AgBiF4 (I41/amd, no. 141), +1.6% isotropic strain within the (001) plane; CAM-B3LYP (remark: without LO-TO splitting); top zone-centre optical mode: 423 1/cm
Pd3NiZn2 (P4/mmm, no. 123); PBEsol; net magnetization: 0.11 μB/atom
CoNi3Si8 (Pm-3m, no. 221), uniaxial ε_[110] = -2.25%, ε⊥ = 0; r²SCAN; total EPC strength λ: 0.148; electron mean free path (EMFP) at 300 K: 34.41 nm
ZnSnF6 (Fm-3m, no. 225); PBEsol+D3(BJ)-ATM (remark: doubtful); direction-averaged hole mass mh (harmonic mean): 1.177 m0
Ta8CoSi3 (P422, no. 89); r²SCAN; unit cell dimension a: 6.184 Å; unit cell dimension c: 4.985 Å; ρ: 13.85 g/cm³; average nearest-neighbour interatomic distance: 2.559 Å
Mg2CdZnO4 (P-4m2), +2% biaxial strain in the (001) plane; PBEsol; calculated Eg (direct): 1.344 eV
Zr2CSn (R-3m, no. 166), using the Ti2CSn cell parameters; r²SCAN; calculated energy band gap: 0.00 eV
TaZr3Ti2N6 (P-3m1, no. 164); HSE06; electronic DOS in a window of about ±0.4 eV centered on the Fermi energy: 0.331 states/eV per atom
Cs4Ca4SbPAs2 (I4mm, no. 107); PBEsol; transverse sound velocity vt of the polycrystalline aggregate: 1.662 km s⁻¹; ΘD (elastic): 165.8 K
Hf2NbIrO8 (Cmm2, no. 35); PET-MAD-S 1.6 (machine-learned potential); lowest zone-center optical phonon frequency (negative if imaginary): 57.50 1/cm; lattice thermal conductivity at 300 K, averaged over x, y and z: 8.333 W/(m·K); mean phonon thermal conductivity κph at 300 K, excluding phonon-isotope scattering: 8.353 W/(m·K)
Be4SO3 (P-43m); AM05; electron effective mass m*: 0.45 m0
Sr2ZnO2Br2 (C2/m, no. 12); OFR2; calculated Eg (direct): 3.996 eV
AlBP2 (P-4m2, no. 115), -0.5% isotropic strain within the (001) plane; r²SCAN; mean atomic volume: 15.7 A^3/atom
YScCu2Ga2 (P-3m1, no. 164), at a pressure of 3 GPa; PBEsol; lowest zone-center optical phonon frequency (negative if imaginary): 86.71 1/cm
orthorhombic GdScO3, -2% [001] uniaxial strain; MACE-MPA-0 (machine-learned potential); mean atomic volume: 12.7 A^3/atom [experiment: unstrained GdScO3 (Pnma): volume 12.47 Å³/atom (diffraction)]
8H-SiC, +1.5% [1-100] uniaxial strain; r²SCAN; total (electronic + ionic) dielectric constant: 10.0 [experiment: SiC (4H, P63mc): static permittivity 10 (298 K, undoped)]
ordered Sn0.375Ge0.625 (Amm2, no. 38); PET-OMat-S (machine-learned potential); mean atomic volume: 28.6 A^3/atom
Pt2CuLi (Pmmm); MACE-MPA-0 (machine-learned potential); ΔHf: -0.32 eV per atom
LiMoOsAl (F-43m, no. 216), (001)-plane biaxial strain: +2.4%, cell clamped out of plane; PET-OMat-S (machine-learned potential); lowest zone-center optical phonon frequency (negative if imaginary): 154.8 1/cm
ZnNi2Si2 (I4/mmm, no. 139); PET-OMat-S (machine-learned potential) (remark: doubtful: the cell is unstable against strain in DFT); single-crystal elastic constant C11: 100.7 GPa; single-crystal elastic constant C12: 119.9 GPa; single-crystal elastic constant C13: 133.9 GPa; single-crystal elastic constant C33: 198.9 GPa; single-crystal elastic constant C44: -13.95 GPa
InSbS4 (P2/m), -1.5% uniaxial strain along [010], other dimensions held; r2SCAN+D3(BJ); strain energy per atom: 2.144 meV per atom; uniaxial stress (tension positive): -2.033 GPa
Ca3WO6 (C2/m, no. 12), +3% [100] uniaxial strain; PET-MAD-S 1.6+D3(BJ) (machine-learned potential); strain energy per atom: 6.991 meV per atom; uniaxial stress (tension positive): 5.715 GPa
Cd2Zn2Se3Te (C2); PBEsol; electron effective mass m*: 0.07 m0
Zr3S4Se2 (P3m1); rSCAN (remark: doubtful: it includes the strain energy of another functional's geometry); ΔHf: -1.72 eV per atom